rhombohedral beta-CuCNS: calculated and measured properties

Lattice constant c
- lab: 16.449 Å (3-layer polytype, powder X-ray diffraction)
- lab: 16.453 Å (β, 3R, single crystal, X-ray diffraction)
- calculated, PBEsol: 16.3 Å
- calculated, r2SCAN: 16.38 Å